{"compound": "Pd6Sc2B", "space_group": "Fm-3m", "method": "DFT-r2SCAN", "V/N [Å^3/atom]": 15.0}
{"compound": "Ni3PtAg5", "space_group": "Imm2", "system": "no spin", "method": "DFT-PBEsol", "a [angstrom]": 3.825, "cell length b [angstrom]": 8.243, "c-axis lattice parameter [angstrom]": 8.217, "crystallographic density Dx [g/cc]": 11.67, "average nearest-neighbor distance ⟨dNN⟩ [angstrom]": 2.578}
{"compound": "LiGeBiSe3", "space_group": "P3m1", "method": "DFT (LDA)", "remark": "doubtful", "average electronic part of the relative permittivity": 18.45, "mean long-wavelength refractive index": 4.295}
{"compound": "In2Os2LaB", "space_group": "P4/mmm", "method": "LAK", "remark": "doubtful: it includes the strain energy of another functional's geometry", "formation energy [eV per atom]": -0.25}
{"compound": "Hf2Fe2RhPdAl2", "space_group": "P-4m2", "method": "DFT-PBEsol", "N(E) within ~0.2 eV of EF [states/eV per atom]": 0.481, "spin polarization ratio near the Fermi energy [%]": 3.80}
{"compound": "Sb4SeTe5", "space_group": "Imm2", "method": "DFT-HSE06", "N(E) within ~0.2 eV of EF [states/eV per atom]": 0.556}
{"compound": "Al3Fe5", "space_group": "Immm", "method": "PET-OMat-S (machine-learned potential)", "shear modulus (VRH average) [GPa]": 83.58, "polycrystalline Young's modulus (Hill) [GPa]": 208.6, "max. Γ phonon freq. (computed cell) [1/cm]": 388.8, "ν (Hill average)": 0.248, "isotropic aggregate VP [km/s]": 6.225, "aggregate shear-wave velocity VS [km/s]": 3.604}
{"compound": "TlCs2Cl5", "space_group": "I4mm", "system": "uniaxially strained by +1.5% along [110], zero transverse strain", "method": "DFT (LDA)", "reciprocal of the direction-averaged inverse hole effective mass [mₑ]": 1.614, "energy relative to the unstrained structure [meV atom⁻¹]": 0.639, "tension-positive uniaxial stress [GPa]": 0.417}
{"compound": "AgSb2Br12", "space_group": "P-1", "method": "r2SCAN+D3(BJ)-ATM+SOC", "N(E) within ~0.4 eV of EF [states/eV per atom]": 0.457}
{"compound": "PbAgSeF", "space_group": "P4/nmm", "system": "under biaxial strain of +1% in the (001) plane", "method": "DFT-HSE06", "a [angstrom]": 4.188, "c-axis lattice parameter [angstrom]": 9.374, "crystallographic density Dx [g/cc]": 8.344, "average nearest-neighbor distance ⟨dNN⟩ [angstrom]": 2.671, "minimum first-shell distance around F [angstrom]": 2.562, "largest F–ligand distance in the first coordination shell [angstrom]": 2.562}
{"compound": "HfTi3O8", "space_group": "Cm", "system": "-2% biaxial strain in the (001) plane", "method": "DFT-r2SCAN", "largest O–ligand distance in the first coordination shell [angstrom]": 2.160, "ε⊥ (normal to the (001) plane) [%]": 2.107}
{"compound": "In2CuNi", "space_group": "P-6m2", "method": "DFT-HSE06", "formation energy [eV per atom]": 0.08}
{"compound": "CuNiRu", "space_group": "Imm2", "system": "at 2.5 GPa", "method": "DFT-PBEsol", "N(E) within ~0.2 eV of EF [states/eV per atom]": 1.484, "average Fermi velocity [10⁵ m/s]": 2.076}
{"compound": "GaAu6", "space_group": "R-3", "method": "DFT-PBEsol", "formation energy [eV per atom]": -0.04}
{"compound": "CoMo2", "space_group": "I4/mcm", "system": "uniaxially strained by -1.5% along [110]", "method": "SevenNet-0 (machine-learned potential)", "energy relative to the unstrained structure [meV atom⁻¹]": 0.930, "tension-positive uniaxial stress [GPa]": -1.448}
{"compound": "Al4GaAs4Sb", "space_group": "Imm2", "system": "under biaxial strain of -0.75% in the (001) plane", "method": "DFT-HSE06", "V/N [Å^3/atom]": 23.8}
{"compound": "In2HgPt3", "space_group": "P4/mmm", "system": "under biaxial strain of +3% in the (001) plane", "method": "DFT-PBEsol", "N(E) within ~0.2 eV of EF [states/eV per atom]": 0.447, "half-trace of the in-plane stress tensor (compression negative) [GPa]": 0.403}
{"compound": "WN", "space_group": "F-43m", "method": "DFT (LDA)", "remark": "doubtful: it includes the strain energy of another functional's geometry", "relative total energy (P63mc phase taken as zero) [meV atom⁻¹]": 491.0}
{"compound": "Zn2AgMgSe4", "space_group": "Ama2", "method": "DFT-PBEsol", "bulk elastic modulus [GPa]": 58}
{"compound": "In2NBi", "space_group": "P3m1", "system": "in the In2NSb lattice", "method": "HLE17", "N(E) within ~0.2 eV of EF [states/eV per atom]": 0.389}
{"compound": "V2NbTaO6", "space_group": "R3", "system": "NSP calculation", "method": "BLYP", "remark": "doubtful: it includes the strain energy of another functional's geometry", "total energy referenced to the ferromagnetically initialised calculation [meV per V atom]": 464.4}
{"compound": "NaCl-type SrO", "method": "MACE-MPA-0 (machine-learned potential)", "shear modulus (VRH average) [GPa]": 56.56, "polycrystalline Young's modulus (Hill) [GPa]": 139.2, "c11 [GPa]": 167.4, "c12 [GPa]": 45.58, "c44 [GPa]": 53.83, "ν (Hill average)": 0.231, "measured": "shear modulus = 59 GPa (cubic, polycrystal, 293 K), Young's modulus = 143 GPa (cubic, polycrystal, 293 K, isotropic average from single-crystal data), C11 = 170 GPa (298 K), C12 = 43.5 GPa (cubic, single crystal, 300 K), C44 = 56 GPa (single crystal, single-crystal ultrasonics), Poisson's ratio = 0.21"}
{"compound": "CFN", "space_group": "I4mm", "method": "r2SCAN+D4", "electron band mass [mₑ]": 0.78}
{"compound": "MoTiZrN3", "space_group": "I4mm", "method": "DFT-r2SCAN", "N(E) within ~0.2 eV of EF [states/eV per atom]": 0.464}